Computed values

DFT-LDA gives LaFeC2 (Cc) (remark: doubtful) a volume of 13 Å³ per atom.

OFR2 predicts that tetragonal Co-Au compound CoAu5 (P4/mmm, No. 123) (+1.5% biaxial strain in the (001) plane) has a volume of 16 Å³ per atom.

MACE-MPA-0 (machine-learned potential) predicts that trigonal Ta-V-Mo compound Ta3V2Mo4 (P-3m1, No. 164) has a volume of 16 Å³ per atom.

MACE-MPA-0 (machine-learned potential) predicts that monoclinic Ag2Nb2SeS5 (Cm, No. 8) (at 3 GPa) has a volume of 19 Å³ per atom.

DFT (PBEsol) predicts that tetragonal lead hafnium oxide Pb4Hf3O10 (I4/mmm, No. 139) has a volume of 14 Å³ per atom.

HSE06+D3(BJ) predicts that monoclinic Hf3S4Te2 (C2/m, No. 12) has a volume of 24 Å³ per atom.

DFT (PBEsol) gives tetragonal W-Ga compound WGa (I41/amd, No. 141) a volume of 15 Å³ per atom.

DFT (r2SCAN) gives orthorhombic indium sulfide InS (Pnnm, No. 58) a volume of 25 Å³ per atom. When InS (Pnnm) is measured, the volume is 23.29 Å³/atom (diffraction).

GFN1-xTB (tight binding) predicts that tetragonal titanium oxide Ti4O5 (I4/m, No. 87) has a volume of 10 Å³ per atom.

DFT (PBEsol) predicts that W4Mo3 (R-3m) (-1.2% biaxial strain in the (0001) plane) has a volume of 15 Å³ per atom.

SevenNet-0 (machine-learned potential) predicts that rhombohedral lead hafnium oxide Pb2Hf7O16 (R-3, No. 148) has a volume of 13 Å³ per atom.

PET-MAD-S 1.6 (machine-learned potential) gives triclinic MgGaAlSe2STe (P1, No. 1) a volume of 26 Å³ per atom.